DFT results

* tetragonal Sr2CaAsN [P4/mmm]: hybrid DFT (HSE06) high-frequency relative permittivity 7.61, refraction index 2.76, n_max − n_min 0.166, R (below E_g) 0.219, electronic polarisability 20.0 Å³ per formula unit
* thiospinel ZnCo2S4: DFT (r2SCAN) high-frequency relative permittivity 12.0, vibrational part of the static dielectric constant 0.82, refraction index 3.47, n_max − n_min 0.000, R (below E_g) 0.305, electronic polarisability 20.6 Å³ per formula unit
* CsHoSiS4 [P212121]: r2SCAN and r2SCAN+rVV10 high-frequency relative permittivity 4.33, vibrational part of the static dielectric constant 4.61, refraction index 2.08, n_max − n_min 0.207, R (below E_g) 0.123, electronic polarisability 23.0 Å³ per formula unit
* InCrO3 [R-3]: r2SCAN+U and HSE06 high-frequency relative permittivity 4.57, vibrational part of the static dielectric constant 6.77, refraction index 2.14, n_max − n_min 0.042, R (below E_g) 0.132, electronic polarisability 7.28 Å³ per formula unit
* tetragonal ZrTi2Pt4Sb4 [I-42m]: DFT (r2SCAN) high-frequency relative permittivity 17.3, vibrational part of the static dielectric constant 3.50, refraction index 4.16, n_max − n_min 0.088, R (below E_g) 0.375, electronic polarisability 48.8 Å³ per formula unit
* orthorhombic MgTa2O6 [Pbcn]: hybrid DFT (HSE06) high-frequency relative permittivity 3.99, refraction index 2.00, n_max − n_min 0.145, R (below E_g) 0.111, electronic polarisability 12.2 Å³ per formula unit; vs measured: MgTa2O6 (P42/mnm): refractive index 2.07 (in the basal plane, direct focusing in a polarizing microscope)
* tetragonal Ba5Bi3F [I4/mcm]: r2SCAN and r2SCAN+rVV10 high-frequency relative permittivity 10.1, vibrational part of the static dielectric constant 14.0, refraction index 3.18, n_max − n_min 0.224, R (below E_g) 0.272, electronic polarisability 63.3 Å³ per formula unit
* monoclinic KNdW2O8 [C2/m]: hybrid DFT (HSE06) high-frequency relative permittivity 3.67, refraction index 1.92, n_max − n_min 0.061, R (below E_g) 0.099, electronic polarisability 18.8 Å³ per formula unit; vs measured: KNdW2O8 (C2/c): refractive index 1.857 (at 589 nm)
* triclinic Ge5Si11 [P1]: DFT (r2SCAN) high-frequency relative permittivity 12.6, vibrational part of the static dielectric constant 0.02, refraction index 3.55, n_max − n_min 0.007, R (below E_g) 0.314, electronic polarisability 63.4 Å³ per formula unit
* triclinic CuZn2WO6 [P1]: r2SCAN and HSE06 high-frequency relative permittivity 4.73, vibrational part of the static dielectric constant 24.1, refraction index 2.18, n_max − n_min 0.152, R (below E_g) 0.137, electronic polarisability 14.6 Å³ per formula unit
* triclinic BaV8O16 [P-1]: hybrid DFT (HSE06) high-frequency relative permittivity 5.75, refraction index 2.40, n_max − n_min 0.184, R (below E_g) 0.169, electronic polarisability 42.6 Å³ per formula unit
* monoclinic Li2CrF6 [P2_1/c]: r2SCAN+U and HSE06 high-frequency relative permittivity 2.42, vibrational part of the static dielectric constant 5.01, refraction index 1.55, n_max − n_min 0.023, R (below E_g) 0.047, electronic polarisability 7.03 Å³ per formula unit